Ti2VMo9 (Immm); HSE06 hybrid DFT; cell volume per atom: 15 Å³ per atom
CsRb₂KH₄ (P4/mmm); DFT-LDA; cell volume per atom: 25 Å³ per atom
PtAg₃Zn₄ (P4/mmm); SevenNet-l3i5 (machine-learned potential); cell volume per atom: 16 Å³ per atom
WGe3O8 (Immm); DFT (PBEsol); cell volume per atom: 10 Å³ per atom
YIn6GaN8 (P3m1); PET-OMAD-S (machine-learned potential); cell volume per atom: 15 Å³ per atom
SrMgCu2Zn2 (P-3m1); PET-OMAD-S (machine-learned potential); cell volume per atom: 19 Å³ per atom
MgLuY (I4mm); r2SCAN meta-GGA; cell volume per atom: 28 Å³ per atom
InAlZn₂ (P4/mmm); PET-OMAD-S (machine-learned potential); cell volume per atom: 18 Å³ per atom
In₃Al₃P₂Sb₄ (P3m1), at p = 6 GPa; GAM; cell volume per atom: 27 Å³ per atom
V₂SiMoC₄ (P3m1); DFT (PBEsol); cell volume per atom: 11 Å³ per atom
Ba4FeCoO6 (C2/m); DFT (PBEsol); cell volume per atom: 16 Å³ per atom
MgSn₈ (I4/mmm); PET-OMat-S (machine-learned potential); cell volume per atom: 27 Å³ per atom
Y₂BiO₂ (I4/mmm), -1.2% (100) biaxial strain; HSE06 hybrid DFT; cell volume per atom: 20 Å³ per atom
Zr₂InAl (I4̄m2); DFT (PBEsol); cell volume per atom: 20 Å³ per atom
V3Ge2Sn (Imm2); r2SCAN meta-GGA (remark: doubtful); cell volume per atom: 19 Å³ per atom
Zr₂MoPd (P4/mmm); vdW-DF2; cell volume per atom: 20 Å³ per atom
alpha-calcium fluoride; PBEsol0; cell volume per atom: 13 Å³ per atom [observed: volume = 13.50 Å³/atom (100 K, diffraction)]
LaSb₂O₄I (P4/mmm); DFT-LDA; cell volume per atom: 17 Å³ per atom
VRh₂Ga (Fm3̄m); DFT (PBEsol); cell volume per atom: 13 Å³ per atom
Ga2GeTe (I-42d), +2% biaxial strain in the (001) plane; r2SCAN meta-GGA; cell volume per atom: 27 Å³ per atom
CaSnF₆ (C2/m); HSE06 hybrid DFT; cell volume per atom: 19 Å³ per atom
PdSe₂Br₆ (P1̄), at p = 4 GPa; r2SCAN+D3(BJ)-ATM; cell volume per atom: 26 Å³ per atom
Ca₄SeSF₄ (Cmmm); r2SCAN meta-GGA; cell volume per atom: 17 Å³ per atom
MgSc₃O (Pmmm); SevenNet-l3i5 (machine-learned potential) (remark: doubtful: it relaxed to a cell whose proportions differ from the given one's by over 8%); cell volume per atom: 19 Å³ per atom
AlIn₃ (P6₃/mmc); r2SCAN meta-GGA; cell volume per atom: 24 Å³ per atom
Au₃Ag (Pmm2), at p = 3 GPa; HSE06 hybrid DFT; cell volume per atom: 17 Å³ per atom
Pt₂AuZn₃ (P4/mmm), at p = 3 GPa; HSE06 hybrid DFT; cell volume per atom: 15 Å³ per atom
Ga₃AlP₄ (R3m); r2SCAN meta-GGA; cell volume per atom: 20 Å³ per atom
SnPb₅Si₄Ge₂ (Cm); MACE-MPA-0 (machine-learned potential); cell volume per atom: 30 Å³ per atom
La₄CuAu₂Ge (Pmm2); MACE-MPA-0 (machine-learned potential); cell volume per atom: 27 Å³ per atom
CaNiC₂ (Amm2); vdW-DF-C09; cell volume per atom: 12 Å³ per atom
stannite Cu₂HgSnS₄, -0.75% (001) biaxial strain; MACE-MPA-0 (machine-learned potential); cell volume per atom: 22 Å³ per atom